- Ag in Im-3m: sX-LDA volume 17.5 Å³/atom; vs experiment: Ag (Fm-3m): volume = 17.06 Å³/atom (diffraction)
- MoWN2 in P-6m2, 2 + 2 superlattice: DFT (PBEsol) density of states within about 0.4 eV of the Fermi level 0.528 states/eV per atom
- AuRhSr₄ in #59, (2+2) SL: WC volume 32.2 Å³/atom
- Ca2LaGeN in P4/mmm: HSE06 hybrid DFT theoretical band gap 0.00 eV
- PbSnO₂ in #11, (4+4) SL: r2SCAN+D3(BJ) volume 18.6 Å³/atom
- Ni2B in I4/mcm: DFT (PBEsol) energy of formation -0.35 eV/atom; vs experiment: formation enthalpy = -63.8 kJ/mol (tetragonal, 298 K)
- Zn₃Ni in #139: r2SCAN meta-GGA volume 12.6 Å³/atom
- Ga₄ScHf in #47, (1+1) SL: SevenNet-0 (machine-learned potential) bulk modulus 103 GPa
- GaAlN₂ in #160, (2+2) SL: PET-MAD-S 1.6 (machine-learned potential) bulk modulus 194 GPa
- scandium niobate in #18: HSE06 hybrid DFT energy of formation -3.17 eV/atom
- magnesium metastannate in #63: SevenNet-0+D3(BJ) (machine-learned potential) volume 11.0 Å³/atom
- AlLaTeSe in #6, (1+1) SL: TPSSh volume 27.4 Å³/atom
- Na₂K₂PoTe in #99, (1+1) SL: r2SCAN meta-GGA energy of formation -1.14 eV/atom
- ZrNbVMn in Pmma, 2 + 2 superlattice: r2SCAN meta-GGA energy of formation 0.12 eV/atom
- MgSnSbAs in Cc: r2SCAN meta-GGA energy of formation -0.31 eV/atom
- V3Ru in Cmcm: DFT (PBEsol) volume 13.0 Å³/atom
- GaAlTe₂ in #123, (3+3) SL: HSE06 hybrid DFT theoretical band gap 0.00 eV
- Pb₂Hf in #63: rMS-RPBEl density of states within about 0.4 eV of the Fermi level 0.455 states/eV per atom
- CoVGe₂ in #129: DFT (PBEsol) energy of formation -0.24 eV/atom
- KRbH₂S₂O₆ in #1, (1+1) SL: DFT (PBEsol) (remark: doubtful) hole mass (harmonic mean over directions) 4.549 m_e
- IrFe₃Hf₄ in #123: BEEF-vdW net moment 0.10 μB/atom
- YGe₂ in #191: HSE06 hybrid DFT volume 21.5 Å³/atom
- HgZnAg₂Pd₄ in #47, (3+3) SL: r2SCAN meta-GGA density of states within about 0.4 eV of the Fermi level 0.231 states/eV per atom
- MoCs₂I₆ in #164: r2SCAN meta-GGA net moment 0.22 μB/atom
- Cu₄Pd₆ZnMg in #164, (2+2) SL: SevenNet-l3i5 (machine-learned potential) volume 14.2 Å³/atom
- MoCrB in #127, (1+1) SL: r2SCAN+rVV10 volume 10.7 Å³/atom
- CrMnWReTa₄ in #25, (1+1) SL: HSE06 hybrid DFT energy of formation 0.05 eV/atom
- Ag₄CaBa in #47, (1+1) SL: MS2 reflectance at 589 nm 65.87 %, refractive index at 589 nm 1.409, extinction coefficient at 589 nm 3.273, refractive index at 193 nm 0.901, extinction coefficient at 193 nm 1.283
- PbLiNaGeBr₆ in #146: PET-OMat-S (machine-learned potential) volume 32.5 Å³/atom
- Al₂CuRuCo in #31, (2+2) SL: DFT (PBEsol) density of states within about 0.4 eV of the Fermi level 0.788 states/eV per atom, spin polarisation near the Fermi level -4.09 %, largest spin moment on one atom 0.159 μB
- PtFe₂Nb in #123: DFT (PBEsol) energy of formation -0.31 eV/atom
- V3Mo3Sn2 in R32, 1 + 1 superlattice: DFT (PBEsol) energy of formation -0.13 eV/atom